Computed values

According to Stillinger-Weber (force field), ordered Hg0.5Zn0.5S (P3m1, No. 156) (-3.6% isotropic strain within the (0001) plane) (remark: without LO-TO splitting) has a highest phonon wavenumber at q = 0 (without LO–TO splitting) of 458 1/cm.
According to DFT-PBEsol, CeMg (Pm-3m, No. 221) (remark: without LO-TO splitting) has a highest phonon wavenumber at q = 0 (without LO–TO splitting) of 227 1/cm.
At the Stillinger-Weber (force field) level, zinc-blende ZnS (F-43m, No. 216) (uniaxial ε_[111] = +2%, ε⊥ = 0) (remark: without LO-TO splitting) shows a highest phonon wavenumber at q = 0 (without LO–TO splitting) of 466 1/cm. Experiment gives unstrained ZnS (F-43m) a highest zone-centre phonon of 277 cm⁻¹ (Raman scattering at room temperature).
According to PET-OMat-S (machine-learned potential), divanadium pentasulfide (Cmmm, No. 65) (remark: without LO-TO splitting) has a highest phonon wavenumber at q = 0 (without LO–TO splitting) of 381 1/cm.
At the MACE-MPA-0 (machine-learned potential) level, GeO8Si2Sn (Immm, No. 71) (remark: without LO-TO splitting) shows a highest phonon wavenumber at q = 0 (without LO–TO splitting) of 874 1/cm.
According to PET-OMAD-S (machine-learned potential), ordered Sn0.25Ge0.75 (P-3m1, No. 164) (remark: without LO-TO splitting) has a highest phonon wavenumber at q = 0 (without LO–TO splitting) of 264 1/cm.
According to DFT-PBEsol, C2Si (P3m1, No. 156) (remark: without LO-TO splitting) has a highest phonon wavenumber at q = 0 (without LO–TO splitting) of 1118 1/cm.
At the DFT (LDA) level, AuLi3 (Fm-3m, No. 225) (remark: without LO-TO splitting) shows a highest phonon wavenumber at q = 0 (without LO–TO splitting) of 420 1/cm.
According to CHGNet 0.3.0 (machine-learned potential), ordered Sn0.5Ge0.5O2 (Cmmm, No. 65) (-1% isotropic strain within the (001) plane) (remark: without LO-TO splitting) has a highest phonon wavenumber at q = 0 (without LO–TO splitting) of 739 1/cm.
According to DFT (LDA), AlAs2Ga2Sb (Imm2, No. 44) (remark: without LO-TO splitting) has a highest phonon wavenumber at q = 0 (without LO–TO splitting) of 363 1/cm.
At the PET-OMat-S (machine-learned potential) level, ordered Ge0.125Si0.875 (P-43m, No. 215) (-0.75% isotropic strain within the (001) plane) (remark: without LO-TO splitting) shows a highest phonon wavenumber at q = 0 (without LO–TO splitting) of 500 1/cm.
According to DFT-PBEsol, AuLa (Cmcm, No. 63) (under an applied pressure of 0.5 GPa) (remark: without LO-TO splitting) has a highest phonon wavenumber at q = 0 (without LO–TO splitting) of 124 1/cm.
According to MACE-MPA-0 (machine-learned potential), Ba3O9Sn2Zr (Cmmm, No. 65) (remark: without LO-TO splitting) has a highest phonon wavenumber at q = 0 (without LO–TO splitting) of 685 1/cm.
At the DFT (LDA) level, h-BN-type magnesia (under an applied pressure of 12 GPa) (remark: without LO-TO splitting) shows a highest phonon wavenumber at q = 0 (without LO–TO splitting) of 619 1/cm. As measured, MgO (rocksalt, Fm-3m) at ambient pressure has a highest zone-centre phonon of 401 cm⁻¹ (powder, IR absorption).
According to PET-OMat-S (machine-learned potential), HfZr2TaSi4 (Pmm2) (remark: without LO-TO splitting) has a highest phonon wavenumber at q = 0 (without LO–TO splitting) of 372 1/cm.
According to WC, zirconium monosilicide (Cmmm, No. 65) (keeping the TiSi lattice) (remark: without LO-TO splitting) has a highest phonon wavenumber at q = 0 (without LO–TO splitting) of 440 1/cm.